Calculated properties

Compound; Symmetry; Case; measured; Method; Mean atomic volume [Å^3/atom]
InBPAs; Pmm2; -; -; PET-OMat-S (machine-learned potential); 19.3
rocksalt cadmium sulfide; No. 225; -; CdS (F-43m): volume 24.81 Å³/atom (diffraction); MACE-MPA-0 (machine-learned potential); 20.9
BaCu2GeSe4; I222; -0.75% biaxial strain in the (001) plane; -; HSE06; 26.1
BrISr; No. 12; -; -; r²SCAN+rVV10; 41.3
antiperovskite InLa3N; No. 221; -; volume 26.96 Å³/atom (diffraction); PET-OMAD-S (machine-learned potential); 26.5
2H-indium arsenide; -; +1.6% uniaxial strain along [0001]; unstrained InAs (F-43m): volume 27.79 Å³/atom (diffraction); GFN1-xTB (tight binding); 28.3
Fe3Zn; R-3m; -; -; HSE06; 13.0
AlC2KO6; No. 148; -; -; PBEsol; 11.4